When orthorhombic ZnSb (Pbca) is calculated with HSE06, the bulk modulus is 54 GPa. In the lab, ZnSb (Pbca) shows a bulk modulus of 54.8 GPa (roughly, at 300 K, from ultrasonic elastic constants).
We ran r2SCAN0 on Ga5Ba4LiSe12 (P-421c, tetragonal) and found that its volume is 27.8 Å³ per atom. Experiment gives it a volume of 27.35 Å³/atom (93 K, diffraction).
When Na6Si3OS8 (P21/c, monoclinic) is calculated with AM05, the volume is 22.6 Å³ per atom.
When face-centered cubic Rh is calculated with HSEsol, the volume is 13.2 Å³ per atom. In experiments on Rh (Fm-3m), the volume is 13.75 Å³/atom (diffraction).
When Cu3PS4 (Pmn21, orthorhombic) is calculated with B3LYP, the formation energy is -0.39 eV per atom.
We ran OFR2 on L12 Ni3Si and found that its elastic constant C33 is 353 GPa, its elastic constant C44 is 147 GPa and its elastic constant C66 is 147 GPa.
When MgS (F-43m) (on the r2SCAN structure) is calculated with G₀W₀@r2SCAN, the calculated least direct gap is 5.58 eV.
We ran HSE06 with spin-orbit coupling on orpiment (As2S3) (lattice parameters and atomic positions from r2SCAN+rVV10) and found that its calculated least direct gap is 2.93 eV. In the lab, As2S3 (phase not stated) shows a smallest direct gap of 2.9 eV (single crystal, 10 K, strong direct-transition edge, optical absorption).
When Fe2Ca3Si3O12 (Ia-3d, cubic) is calculated with PBE+U, the elastic constant C33 is 247 GPa, the elastic constant C44 is 72.3 GPa and the elastic constant C66 is 72.3 GPa. Experiment gives Fe2Ca3Si3O12 (Ia-3d) a C44 of 85 GPa (andradite, garnet, single crystal, 298 K, 96 mol% andradite).
When InTbO3 (P63cm, hexagonal) is calculated with HSE06+D3, the lattice constant a is 6.260 Å and the lattice constant c is 12.185 Å. When it is measured, a = 6.319, c = 12.295 Å (hexagonal YMnO3 type).
When rutile CrO2 (P42/mnm, tetragonal) is calculated with SCAN, the formation energy is -2.24 eV per atom. Experimentally, it has a formation enthalpy of -598 kJ/mol (298 K).
When Na2O2 (P-62m) is calculated with optB88-vdW, the volume is 12.4 Å³ per atom. Experimentally, Na2O2 (P-62m) has a volume of 12.40 Å³/atom (diffraction).
We ran r²SCAN on ZnCs2Ge3S8 (P21/c, monoclinic) (remark: it relaxed far from the starting structure) and found that its lattice constant a is 7.317 Å, its lattice constant b is 17.078 Å, its lattice constant c is 15.474 Å and its cell angle β is 123.33 degrees.
We ran LAK on chalcopyrite ZnGeP2 (I-42d, tetragonal) and found that its bulk modulus is 78 GPa. In experiments on it, the bulk modulus is 79 GPa (energy-dispersive x-ray diffraction in a diamond anvil cell).
When AlInP2 (I-42d, tetragonal) (geometry: r2SCAN) is calculated with G₀W₀@HSE06, the calculated band gap is 2.69 eV. In the lab, In0.5Al0.5P (zincblende random alloy, F-43m) shows a smallest direct gap of 2.6 eV (film, low-temperature optical absorption).
We ran B3LYP on B20 FeSi and found that its calculated band gap is 0.58 eV. Measurements on FeSi (P213) find a band gap of 0.07 eV (cubic B20, single crystal, infrared reflectivity).
When Zn2P2S6 (C2/m) is calculated with MS2, the lattice constant a is 5.952 Å, the lattice constant b is 10.314 Å, the lattice constant c is 7.148 Å and the cell angle β is 106.01 degrees. As measured, Zn2P2S6 (C2/m) has a = 5.98, b = 10.347, c = 6.806 Å (295 K, powder XRD, on the paper's own axes).
When orthorhombic SiSe2 is calculated with r²SCAN, the cohesive energy is 3.76 eV per atom. As measured, SiSe2 (phase not stated) has a cohesive energy of 3.61 eV per atom (heats of formation).
We ran B3LYP on diopside (MgCaSi2O6) and found that its bulk modulus is 102 GPa. As measured, MgCaSi2O6 (C2/c) has a bulk modulus of 117.2 GPa (single crystal, single-crystal X-ray P-V data to 10.16 GPa).
When dioptase (CuSiO3·H2O) is calculated with revTPSS, the lattice constant a is 14.679 Å and the lattice constant c is 7.782 Å. When it is measured, a = 14.61, c = 7.8 Å (dioptase (phenacite type)).
We ran RPBE on AlYO3 perovskite and found that its elastic constant C33 is 336 GPa, its elastic constant C44 is 123 GPa and its elastic constant C66 is 146 GPa.
When ZrO2 (P42/nmc) is calculated with r2SCAN+D4, the formation energy is -3.77 eV per atom. Experiment gives ZrO2 (phase not stated) a formation enthalpy of -1098.2 kJ/mol, or -3.794 eV/atom.
When spinel Ti2LiO4 (Fd-3m, cubic) is calculated with r2SCAN+U (remark: without LO-TO splitting), the highest zone-center phonon frequency is 637 cm⁻¹. In the lab, Ti2LiO4 (Fd-3m) shows a highest zone-centre phonon of 625 cm⁻¹ (at 294 K, by Raman scattering, on a single-crystalline film).
When Mo5Ge3 (P63/mcm, hexagonal) is calculated with PET-OMat (a learned potential that was trained on PBE), at its own relaxed structure and not DFT's, the volume is 15.4 Å³ per atom.